Computed values

compound & symmetry & method & remark & highest-frequency Γ mode without LO–TO splitting [cm^-1] & lab value \\
\hline
LaBiSe$_3$ & P2$_1$/m, No. 11 & r²SCAN+rVV10 & without LO-TO splitting & 188 & - \\
CaCr2(PO4)2 & P-1 & r²SCAN+U & without LO-TO splitting & 1185 & - \\
cobaltkieserite (CoSO$_4$·H$_2$O) & - & r²SCAN+U & without LO-TO splitting & 3362 & - \\
BiNiSe & P2$_1$3, No. 198 & r2SCAN meta-GGA & without LO-TO splitting & 198 & - \\
K$_2$MnS$_2$ & Ibam, No. 72 & r²SCAN+rVV10 & without LO-TO splitting & 313 & - \\
SrNi2F8 & C2 & r²SCAN+U & without LO-TO splitting & 651 & - \\
AlSbSe$_3$ & Cmc2$_1$, No. 36 & r²SCAN+rVV10 & without LO-TO splitting & 408 & - \\
Ti$_6$Ni$_7$Al$_{16}$ & Fm$\bar{3}$m, No. 225 & r2SCAN meta-GGA & without LO-TO splitting & 428 & - \\
chalcopyrite BeSiN2 & I-42d & r2SCAN meta-GGA & without LO-TO splitting & 902 & - \\
rhombohedral BaBiO3 & R-3 & r2SCAN meta-GGA & has imaginary modes; without LO-TO splitting & 517 & BaBiO3 (monoclinic distorted perovskite, C2/m): highest zone-centre phonon 570 cm⁻¹ (Raman scattering) \\
B2 BaTe & - & r²SCAN+rVV10 & without LO-TO splitting & 75 & - \\
Gd$_3$CCl$_3$ & I4$_1$32, No. 214 & r2SCAN meta-GGA & without LO-TO splitting & 393 & - \\
FrNiCoF$_6$ & Imma, No. 74 & r²SCAN+U & without LO-TO splitting & 559 & - \\
Sr$_2$Ca$_3$Sb$_4$ & P2$_1$/c, No. 14 & r²SCAN+rVV10 & without LO-TO splitting & 214 & - \\
CsDyS$_2$ & P6$_3$/mmc, No. 194 & r²SCAN+rVV10 & without LO-TO splitting & 291 & - \\
KSbClF$_3$ & Pbca, No. 61 & r2SCAN meta-GGA & without LO-TO splitting & 570 & - \\